Simulation summary

We ran DFT-r2SCAN on orthorhombic CaPt (Pnma, No. 62) and found that its average volume per atom is 22.8 Å³/atom.
We ran DFT-r2SCAN on monoclinic Cl6CrMo (Cm, No. 8) and found that its average volume per atom is 24.2 Å³/atom.
When tetragonal Co2La2O3Se2 (I4/mmm, No. 139) is calculated with DFT-r2SCAN, the average volume per atom is 17.0 Å³/atom. Experiment gives it a volume of 16.73 Å³/atom (10 K, diffraction).
We ran DFT-r2SCAN on monoclinic ordered Cs0.25Li0.75N3 (C2, No. 5) and found that its average volume per atom is 15.4 Å³/atom.
We ran DFT-r2SCAN on hexagonal B6GdZr2 (P6/mmm, No. 191) and found that its average volume per atom is 10.9 Å³/atom.
We ran r2SCAN+rVV10 on rhombohedral Au3CsP2Rb2 (R-3m, No. 166) and found that its average volume per atom is 28.9 Å³/atom.
We ran DFT-r2SCAN on tetragonal P2Rh2Y (I4/mmm, No. 139) and found that its average volume per atom is 15.4 Å³/atom.
We ran r2SCAN+U on hexagonal CoO3Ra (P63/mmc, No. 194) and found that its average volume per atom is 14.0 Å³/atom.
When calcite-type BFeO3 is calculated with r2SCAN+U, the average volume per atom is 9.0 Å³/atom. When it is measured, the volume is 8.95 Å³/atom (diffraction).
When tetragonal Ga2Nb3 (P4/mbm, No. 127) (treated as non-magnetic) is calculated with DFT-PBE, the average volume per atom is 17.0 Å³/atom. In the lab, Ga2Nb3 (P4/mbm) shows a volume of 16.77 Å³/atom (diffraction).
We ran DFT-r2SCAN on orthorhombic CsCu2F9Ni (Cmmm, No. 65) and found that its average volume per atom is 13.5 Å³/atom.
When cubic CrFeGeRh (F-43m, No. 216) is calculated with DFT-r2SCAN, the average volume per atom is 13.1 Å³/atom.
When tetragonal BiFO (P4/mmm, No. 123) is calculated with DFT-PBE, the average volume per atom is 16.3 Å³/atom. In experiments on BiFO (P4/nmm), the volume is 14.66 Å³/atom (diffraction).
We ran DFT-r2SCAN on Cu2Be7Te8 (P-4m2) and found that its average volume per atom is 22.0 Å³/atom.
We ran r2SCAN+rVV10 on RbScI3 (Pnma) and found that its average volume per atom is 38.4 Å³/atom.
We ran DFT-r2SCAN on tetragonal KMn2N2 (I4/mmm, No. 139) and found that its average volume per atom is 15.1 Å³/atom.
We ran DFT-r2SCAN on orthorhombic AgCuS (Cmc21, No. 36) and found that its average volume per atom is 18.4 Å³/atom. Experimentally, it has a volume of 17.83 Å³/atom (298 K, diffraction).
When monoclinic NdO4Sb (P21/c, No. 14) is calculated with DFT-r2SCAN, the average volume per atom is 13.3 Å³/atom.
When orthorhombic BaO5Si2 (Cmc21, No. 36) is calculated with DFT-PBE, the average volume per atom is 16.5 Å³/atom. As measured, BaO5Si2 (Pnma) has a volume of 15.05 Å³/atom (diffraction).
We ran r2SCAN+rVV10 on tetragonal Ag2HgI4 (P-42m, No. 111) and found that its average volume per atom is 36.6 Å³/atom. When it is measured, the volume is 36.41 Å³/atom (diffraction).
When monoclinic CaO3V (C2/c, No. 15) is calculated with r2SCAN+U, the average volume per atom is 10.8 Å³/atom.
When tetragonal MgMn2O4 is calculated with DFT-PBE, the average volume per atom is 11.2 Å³/atom. In the lab, MgMn2O4 (I41/amd) shows a volume of 10.88 Å³/atom (diffraction).
When Lu2FeC4 (Ibam) is calculated with DFT-r2SCAN, the average volume per atom is 12.0 Å³/atom.
We ran rev-vdW-DF2 on orthorhombic ClNO3 (Cmc21, No. 36) and found that its average volume per atom is 16.3 Å³/atom.